HISS run on Ni6SnW (P4/mmm, #123) finished: volume = 11.9 Å³/atom
HSE06 run on zeta′-Au5Sn, -0.75% uniaxial strain along [0001] finished: volume = 18.4 Å³/atom [observed: unstrained Au5Sn (R32): volume = 17.88 Å³/atom (diffraction)]
GGA-PBEsol run on AlN (R3m), +1.6% uniaxial strain along [0001] finished: lowest optical phonon at the zone centre (negative if imaginary) = 134.7 cm⁻¹, mean lattice thermal conductivity at 300 K = 196.3 W/(m K), lattice thermal conductivity across the c axis at 300 K = 218.8 W/(m K), mean lattice thermal conductivity at 300 K with a single isotope of each element = 196.5 W/(m K) [observed: AlN (P63mc): thermal conductivity = 2.5 W/(cm K) (single crystal, 300 K, grown by sublimation); unstrained AlN (P63mc): thermal conductivity = 285 W/(m K) (295 K)]
PET-MAD-S 1.6 (machine-learned potential) run on BiNaSeTe (R3m, #160) finished: elastic constant C44 = 18.03 GPa, Poisson's ratio (Hill average) = 0.259, longitudinal speed of sound in a polycrystal = 3.067 km/s, transverse speed of sound in a polycrystal = 1.750 km/s, elastic Debye temperature = 186.3 K
PBE0 run on KTlLi4Nb2S8 (Pm) finished: computed smallest direct gap = 4.195 eV
HSE06 run on Au3FrS2 (P-3m1, #164) finished: computed band gap = 2.98 eV
r2SCAN+D3(BJ) run on beta-arsenic(III) telluride (R-3m, #166) finished: computed band gap = 0.27 eV [observed: As2Te3 (monoclinic, C2/m): band gap = 1.0 eV (0 K)]
MACE-MPA-0 (machine-learned potential) run on TaTi2W3 (P4/mmm, #123) finished: formation energy = 0.03 eV/atom
GGA-PBEsol run on B2GeMgN4 (I-42m, #121) finished: elastic constant C33 = 461.2 GPa, elastic constant C44 = 166.9 GPa, Poisson's ratio (Hill average) = 0.254, longitudinal speed of sound in a polycrystal = 10.10 km/s, transverse speed of sound in a polycrystal = 5.796 km/s, elastic Debye temperature = 941.0 K
GGA-PBEsol run on ordered RbAgSe0.5Te0.5 (P-6m2, #187), -2% biaxial strain in the (10-10) plane finished: energy relative to the unstrained cell = 3.928 meV/atom, mean in-plane stress, positive in tension = -1.050 GPa
LDA (VWN) run on C3SiTaTi (P3m1, #156) finished: density of states within about 0.2 eV of the Fermi level = 0.370 states/eV per atom
r²SCAN run on ordered In0.25Ga0.25Al0.5Sb (Pmm2, #25) finished: lowest optical phonon at the zone centre (negative if imaginary) = 46.99 cm⁻¹, mean lattice thermal conductivity at 300 K = 19.87 W/(m K), mean lattice thermal conductivity at 300 K with a single isotope of each element = 20.09 W/(m K)